- ThNi4Al8 [I4/mmm]: r²SCAN volume 14.6 Å³ per atom
- Rb2CrF6 [Fm-3m], +2% equibiaxial strain in (001): GGA-PBEsol volume 17.2 Å³ per atom; vs observed: unstrained Rb2CrF6 (Fm-3m): volume 17.20 Å³/atom (diffraction)